RaZn(CO3)2 in R-3 by DFT-r2SCAN => volume 12.7 Å³/atom
O4 Sn1 Zr1 in P2/c, No. 13 by DFT-r2SCAN => volume 12.2 Å³/atom
Cu1 O4 Ra2 Sc1 in P4/mmm, No. 123 by DFT-r2SCAN => volume 17.6 Å³/atom
Ga16 Ge8 O1 S7 in I-4, No. 82 by r2SCANh => volume 21.2 Å³/atom
Ni2 Te3 Zr1 in P21/m, No. 11 by r2SCAN+rVV10 => volume 23.9 Å³/atom
In1 Sn2 Te3 in P-3m1, No. 164 by DFT-r2SCAN => volume 31.5 Å³/atom
mercury tungstate in C2/c, No. 15 by r2SCAN+rVV10 => volume 13.4 Å³/atom; vs experiment: volume 13.47 Å³/atom (295 K, diffraction)
Ga2 Mg1 N4 Si1 in I-42m, No. 121 by DFT-HSE06 => volume 10.9 Å³/atom
Ti2TaO6 in P-31m by DFT-r2SCAN => volume 10.7 Å³/atom
Ir3Sn4 in Pnma by DFT-PBEsol => volume 19.3 Å³/atom
Ba24BiSc23O60 in Pm by DFT-r2SCAN => volume 15.7 Å³/atom
Hf4 N5 in I4/m, No. 87 by DFT (LDA) => volume 12.1 Å³/atom